r2SCAN run on TiNbIr6 in P4/mmm, No. 123 finished: electronic density of states near the Fermi level (within about 0.2 eV) = 0.473 states/eV per atom
PET-MAD-S 1.6 (machine-learned potential) run on RbKAu2SeS in Amm2, No. 38, -0.5% biaxial strain in the (001) plane finished: atomic volume = 30.4 Å^3/atom
MACE-MPA-0+D3(BJ) (machine-learned potential) run on BaLa2TiO6 in C2/m, No. 12 finished: formation energy from the elements = -3.31 eV atom⁻¹
PBEsol run on Mo in Pm-3n finished: electronic density of states near the Fermi level (within about 0.2 eV) = 0.627 states/eV per atom
HSE06 run on Mg3HgS4 in Cmmm, No. 65, +1.8% shear strain between [100] and [010] finished: calculated Eg^dir = 1.149 eV, elastic strain energy = 0.860 meV/atom, shear stress = 0.826 GPa
PBEsol+SOC run on CoTe (cobalt monotelluride) in P63/mmc, No. 194 finished: electronic density of states near the Fermi level (within about 0.4 eV) = 0.895 states/eV per atom
PET-MAD-S 1.6 (machine-learned potential) run on Pt4Ta3Nb in I4/mmm, No. 139 (remark: without LO-TO splitting) finished: highest Γ-point phonon frequency = 242 1/cm
HSE06 run on NiPdZn2As2 in P-4m2, No. 115, -0.75% uniaxial strain along [100] finished: atomic volume = 16.1 Å^3/atom
HSE06 run on SnSSe in Cc, No. 9 finished: calculated Eg^dir = 2.529 eV
vdW-DF2 run on YTeBr in P4/nmm, No. 129 finished: elastic stiffness coefficient c33 = 103.2 GPa, elastic stiffness coefficient c44 = 12.85 GPa, ν (Hill average) = 0.335, polycrystalline longitudinal sound velocity = 3.712 km/s, shear sound speed (polycrystalline) = 1.849 km/s, θD from elastic constants = 198.1 K
HSE06 run on Sc2GaS in C2/m, No. 12 finished: electronic density of states near the Fermi level (within about 0.4 eV) = 0.323 states/eV per atom, highest phonon frequency at q = 0 for the cell used in the calculation = 344.0 1/cm
PET-OMat-S (machine-learned potential) run on Ta2NiAl3 in P63/mmc, at 20 GPa finished: atomic volume = 13.4 Å^3/atom
MACE-MPA-0 (machine-learned potential) run on NbRhCu4 in F-43m finished: Voigt–Reuss–Hill shear modulus = 77.16 GPa, Hill-averaged Young's modulus = 203.7 GPa, elastic stiffness coefficient c11 = 303.9 GPa, elastic stiffness coefficient c12 = 131.4 GPa, elastic stiffness coefficient c44 = 71.63 GPa, ν (Hill average) = 0.320
LDA run on Y2SSe2 in R-3m, on the lattice of Bi2SSe2 finished: wavenumber of the lowest-lying optical phonon at the Brillouin zone centre (negative if imaginary) = 57.38 1/cm
r2SCAN run on TaNb2Co6Ga3 in Immm, No. 71 finished: atomic volume = 13.0 Å^3/atom
r2SCAN run on RbSbCl3F in P1, No. 1 finished: atomic volume = 31.5 Å^3/atom
PBEsol run on CsAuS in Cmcm, No. 63 finished: atomic volume = 32.5 Å^3/atom
r2SCAN run on L12 Fe3Ga finished: lattice parameter along the a axis = 3.642 Å, calculated density = 8.155 g/cm³, avg. NN distance rNN = 2.575 Å, mean interatomic distance between iron and its 12 nearest neighbouring atoms = 2.575 Å; vs experiment: a = 3.679 Å (diffraction)
r2SCAN run on InSb3N2As2 in P3m1, No. 156 finished: atomic volume = 26.9 Å^3/atom
LDA run on Al2BiSbO8 in Cmmm finished: atomic volume = 10.5 Å^3/atom
vdW-DF-C09 run on CuSiO3 (copper(II) metasilicate) in Pmma, No. 51, -0.5% biaxial strain in the (001) plane (remark: not the ground state; doubtful: the gap is so narrow that the bands may be crossed or inverted) finished: calculated band-gap energy = 0.12 eV; vs experiment: unstrained CuSiO3 (dehydrated dioptase, R-3): band gap 3.52 eV (powder, 300 K, UV-VIS reflectance)
vdW-DF-cx run on ZnY2O4 in Cmcm finished: formation energy from the elements = -3.07 eV atom⁻¹
MACE-MPA-0 (machine-learned potential) run on VCo3Ga4 in P4/mmm, No. 123 finished: Voigt–Reuss–Hill shear modulus = 71.09 GPa, Hill-averaged Young's modulus = 185.6 GPa, elastic stiffness coefficient c11 = 228.4 GPa, elastic stiffness coefficient c12 = 116.2 GPa, elastic stiffness coefficient c13 = 133.2 GPa, elastic stiffness coefficient c33 = 208.9 GPa
PBEsol run on SrPbSn2O6 in R3, No. 146, -0.8% uniaxial strain along [0001] finished: atomic volume = 14.9 Å^3/atom
HSE06 run on SiGe in Fmmm finished: calculated band-gap energy = 0.53 eV; vs experiment: Si0.5Ge0.5 (alloy, amorphous): optical gap 1.45 eV (film, hydrogenated a-Si,Ge:H, about 50 at.% Ge, glow discharge, Tauc plot)
BLYP+SOC run on LaPt2Al in R-3m (remark: doubtful: it includes the strain energy of another functional's geometry) finished: formation energy from the elements = -1.20 eV atom⁻¹
PET-OMat-S (machine-learned potential) run on Ta2NbWC3 in R3m, No. 160 finished: elastic stiffness coefficient c44 = 35.10 GPa, ν (Hill average) = 0.367, polycrystalline longitudinal sound velocity = 5.397 km/s, shear sound speed (polycrystalline) = 2.472 km/s, θD from elastic constants = 360.2 K
SG4 run on NbRuGe in P-6m2 finished: formation energy from the elements = -0.47 eV atom⁻¹
r2SCAN run on LaScF6 in Fm-3m, No. 225 finished: atomic volume = 20.7 Å^3/atom
PBEsol run on Ba4SeTe3 in Pmmm, No. 47, at 1.5 GPa (remark: without LO-TO splitting) finished: highest Γ-point phonon frequency = 126 1/cm
LDA run on Rb5BrI4 in I4/mmm finished: hole effective mass mh* harmonically averaged over directions = 1.237 mₑ
PBEsol run on Ba3As2P in P-62m, No. 189 finished: atomic volume = 33.8 Å^3/atom